First-principles data

Crystal	Symmetry	Case	Method	Remark	Result	experiment
intermetallic Sr₂Bi₃	Immm, orthorhombic	-	DFT-r2SCAN	-	atomic volume 35.7 Å³/atom	Sr2Bi3 (Pnna): volume 35.03 Å³/atom (diffraction)
intermetallic HfZr₂(001) surface	Cmcm, orthorhombic	12.7 Å film	PET-OMAD-S (machine-learned potential)	-	surface energy γ 1.67 J/m^2	-
Nb2CuSi2	Immm	-	DFT-r2SCAN	-	lattice parameter along the a axis 3.693 Å; lattice constant b 5.152 Å; c-axis length 7.622 Å; theoretical density 6.996 g cm⁻³; average nearest-neighbor distance ⟨dNN⟩ 2.454 Å; minimum atomic pair distance r_min 2.307 Å	-
Ag3CuIn3	P63/mmc	(0001) surface, 11.2 Å film	r²SCAN+D3(BJ)-ATM	-	E_vac − EF 4.36 eV	-
MgMnGe (magnesium manganese germanide)	P4/nmm, tetragonal	(100) surface plane, 3.8 Å film	DFT-PBEsol	-	total magnetic moment per atom 1.00 μB per atom	-
Mn₂TiS₄ (manganese titanium sulfide)	Cm, monoclinic	-	DFT-PBEsol	-	total magnetic moment per atom 0.35 μB per atom	-
CoPt4Cu5	P-1	-	MACE-MPA-0 (machine-learned potential)	-	GH 62.44 GPa; Young's modulus E in the Hill approximation 167.6 GPa; Poisson's ratio (Voigt–Reuss–Hill average) 0.342; longitudinal wave velocity of the polycrystalline aggregate 4.272 km/s; isotropic aggregate VS 2.091 km/s; Debye temperature from elastic constants 294.0 K	-
Fr2PdH6	Fm-3m	-	DFT-HSE06	-	calculated lowest direct bandgap 4.412 eV	-
TaNi6In	P4/mmm	-	SG4	-	average DOS within approximately ±0.4 eV of the Fermi level 0.457 states/eV per atom	-
Li₂PdSb (lithium palladium antimonide)	F4̄3m, cubic	neutral V_Sb defect, 32-atom cell, from the pure elements	r²SCAN+SOC	-	formation enthalpy 2.49 eV	-
intermetallic YPd₂Ga(110) surface	Pnma, orthorhombic	7.6 Å film	optPBE-vdW	doubtful: it includes the strain energy of another functional's geometry	surface energy γ 1.28 J/m^2	-
La₂Pd₆P (lanthanum palladium phosphide)	R3̄m, rhombohedral	(0001) surface plane, 11.3 Å film	DFT-PBEsol	-	surface energy γ 1.11 J/m^2	-